compound  space group  case  functional  remark  result  experiment
HN<sub>3</sub>Th<sub>2</sub>  #156  -  r2SCAN+rVV10  -  total magnetic moment per atom 0.00 μ_B/atom  -
HO–Si(NH)–CH<sub>2</sub>–Si–F dimer on a surface strained by +0.5%  -  -  VASP (PBE, initial state)  -  ΔBE(Si 2p, left atom) 0.18 eV; shift in 2p binding energy of the Si atom on the right 0.82 eV  -
InAs grown cation-first on GaInAs<sub>2</sub> that is strained by +0%  -  -  VASP (LAK)  positive if it keeps its carrier in the second material  VBO -0.129 eV; conduction band edge offset -0.0476 eV  -
4H polytype of SiC containing 10^19.6 Al dopant atoms/cm³ after 1800 °C growth in a 10^−1 bar hydrogen ambient with anion share 1 followed by annealing at 1200 °C  -  -  VASP (PBEsol with hybrid band edges)  hydrogen from H2 or its compound with the anion, whichever gives it the lower chemical potential; in holes, at the solubility limit  log10 of the doping limit in cm⁻³ 17.36  -
Si: the Si(001) surface with 1 F, 1 Si and 1 H added, structure 306ae6  -  -  DFT (r2SCAN)  -  total energy change from the initial state -1.76 eV  -
Ba<sub>4</sub>N<sub>2</sub>O<sub>2</sub>Zn  #139  -  r2SCAN+rVV10  -  total magnetic moment per atom 0.00 μ_B/atom  -
ordered Ba<sub>0.5</sub>Sr<sub>0.5</sub>Ir<sub>2</sub>  #216  (111) slab, another cut  DFT-PBE  -  surface energy per unit area 0.97 J/m2  -
B2 AlOs  -  -  DFT-PBE  -  enthalpy of formation -0.37 eV per atom  formation enthalpy -77 kJ/mol (powder, direct synthesis calorimetry)
F<sub>3</sub>LiPb  #160  -  DFT (r2SCAN)  -  volumetric mass density 7.37 g/cm³; energy relative to competing phases 12 meV/atom; E<sub>coh</sub> per atom 4.20 eV per atom  -
LaIrZnGeSb  P4/nmm  (001) surface  DFT (r2SCAN)  -  vacuum work function 4.23 eV  -
Al<sub>3</sub>FePr<sub>3</sub>Si<sub>2</sub>  #189  -  DFT (r2SCAN)  4f moments left out  total magnetic moment per atom 0.00 μ_B/atom  -
iron monosilicide  #221  -  DFT-PBE  -  total magnetic moment per atom 0.00 μ_B/atom  FeSi (phase not stated): saturation moment per atom 0.1 μB (5 K, disordered alloy, per Fe atom, magnetisation measurements)
H<sub>2</sub>Ir<sub>2</sub>Th  #191  (10-11) slab  r2SCAN+rVV10  -  surface energy per unit area 1.79 J/m2  -
AsCaRb  #129  (001) slab  r2SCAN+rVV10  -  surface energy per unit area 0.26 J/m2  -
PbSe<sub>3</sub>  #140  -  r2SCAN+rVV10  -  volume per atom 27.4 Å3/atom  -
BHf<sub>2</sub>Pb<sub>2</sub>  #164  -  DFT (r2SCAN)  -  total magnetic moment per atom 0.00 μ_B/atom  -
alpha-LiAlO2  R-3m  -  r2SCAN+rVV10  -  total magnetic moment per atom 0.00 μ_B/atom  -
2H delafossite copper gallium oxide  -  (10-10) slab  r2SCAN+rVV10  -  E<sub>vac</sub> − E<sub>VBM</sub> (semilocal DFT) 5.30 eV; E<sub>vac</sub> − E<sub>CBM</sub> (semilocal DFT) 3.96 eV  -
Ca<sub>2</sub>I<sub>6</sub>Pb  #162  -  rev-vdW-DF2  -  calculated bandgap 3.23 eV  -
ErTaOs2  P4/mmm  -  DFT-PBEsol  -  volume per atom 17.1 Å3/atom  -
HfO2: polar orthorhombic HfO2 with 1 N, 1 Zr and 3 H added, and 1 Hf and 1 O removed, in charge state +2, structure b88c4a  -  -  Ours   (PBEsol)  -  total energy change from the initial state 0.00 eV  -
tetragonal dimolybdenum boride  -  -  DFT-PBE  -  volume per atom 12.2 Å3/atom  volume 12.15 Å³/atom (diffraction)
H<sub>2</sub>Pt<sub>6</sub>Rh<sub>9</sub>Ti<sub>3</sub>  #21  -  DFT (r2SCAN)  -  maximum local moment m<sub>max</sub> 0.29 Bohr magnetons; magnetisation μ<sub>0M</sub> 0.00 T; spin polarization ratio at the Fermi energy (absolute value) 0.0 %; energy by which FM order is favored over the best competing order -1 meV per magnetic atom  -
TlAgI2  I4/mcm  -  r2SCAN+rVV10  -  enthalpy of formation -0.51 eV per atom  -
AlSb grown at 900 °C (anion share 0.95) with Hg at a doping level of 10^20.1 cm⁻³  -  -  VASP (PBEsol)  -  common logarithm of the number of holes per cubic centimeter 20.10; dopant supersaturation 0.0336 eV  -
strontium disulfide  #140  -  r2SCAN+U ΔSCF, scaled to measurement  -  estimated energy of the first 4f–5d absorption band of Eu²⁺ 2.32 eV  -
Al<sub>4</sub>Ba  #139  (110) slab  r2SCAN+rVV10  -  vacuum work function 3.52 eV  -
Te–Al in 15 µm of silicon, doped to 1e14 cm⁻³  -  -  VASP (PBE, full mesh)  -  E<sub>C</sub> − E<sub>T</sub> of the last level 0.288 eV; log10 of the dark current density -19.1 A/cm²  -
Th2Rh2In  P4/mbm  -  DFT (r2SCAN)  -  volume per atom 22.8 Å3/atom  -
ZrN electrode on 1.8-nm-thick HfO<sub>2</sub> and 0.7-nm-thick SiO<sub>2</sub> with 1 zirconium atom(s) in the capping plane, 3 oxygen-plane and 4 contact-plane sites unoccupied, and 1 carbon atom(s) in the second plane  -  -  drift-diffusion with the PBEsol/HSE06 barrier  -  Vth 0.110 V  -
B<sub>3</sub>C<sub>4</sub>Ce<sub>4</sub>  #10  (001) slab  r2SCAN+rVV10  -  surface energy per unit area 1.80 J/m2  -
pyrazine-bridged coordination polymer [Zn(TiF<sub>6</sub>)(C4H4N2)2] strained by +2%  -  -  r2SCAN-D4 geometry with van der Waals radii  -  PLD 3.59 Å  -